cubic double perovskite BYNO by HSE -> calculated smallest valence-to-conduction band separation at the same k-point 4.50 eV; vs experiment: band gap = 3.8 eV (powder, diffuse reflectance)
ThRh₂B₂C (101) (space group I4/mmm) by r²SCAN -> surface formation energy 2.18 J/m^2
aluminum monoxycarbide (space group Pmc2₁) by HSE -> calculated energy gap 3.59 eV
GdY₂Zn₃ (space group P4/mmm) by r²SCAN -> calculated energy gap 0.00 eV
H2N–Si(NH)–Si–H dimers at −1% strain by VASP (PBE, half hole) -> N(1s) core-electron binding energy shift 0.25 eV, ΔBE(Si 2p, left atom) 0.89 eV, 2p core-level shift (CLS) of the right-hand silicon atom 0.14 eV
delafossite EuCuO₂ by r²SCAN -> Wulff shape elongation 1.77, flatness of the equilibrium crystal habit 1, largest {hkl} Wulff area fraction 96 %, surface energy weighted by Wulff facet area fractions 0.66 J/m^2, formation energy E_f of 5 nm NPs -2.068 eV per atom
CsPt₂ (space group P6/mmm) by GGA-PBE -> ρ_calc 9.26 g/cc, energy relative to the most stable decomposition products 141 meV atom⁻¹, E_coh 3.81 eV per atom, DOS at the Fermi level 1.42 per eV per atom
YSnSbO₆ (space group P312) by r²SCAN -> ρ_calc 6.00 g/cc, energy relative to the most stable decomposition products 23 meV atom⁻¹, E_coh 5.35 eV per atom
Nb-doped MoTe₂ (10^20.46 cm⁻³) grown at 800 °C with an anion share of 0.6 by our DFT code (r2SCAN) -> log10 of the p-type carrier density in 1/cm³ 20.46, thermal ionisation energy of the acceptor 0.0649 eV, log10 of the solubility limit in cm⁻³ 21.07, supersaturation Δμ -0.282 eV
zinc-blende InAs (space group F-43m) by HSE -> calculated energy gap 0.43 eV; vs experiment: band gap = 0.36 eV
TlBiCl₆ (100) (space group C2/m) by r2SCAN+rVV10 -> ionization energy (IE) calculated with a semilocal XC functional 7.80 eV, EA (semi-local DFT) 5.97 eV
BaScGe (space group P4/nmm) by GGA-PBE -> ρ_calc 4.71 g/cc, energy relative to the most stable decomposition products 57 meV atom⁻¹, E_coh 3.84 eV per atom, DOS at the Fermi level 0.94 per eV per atom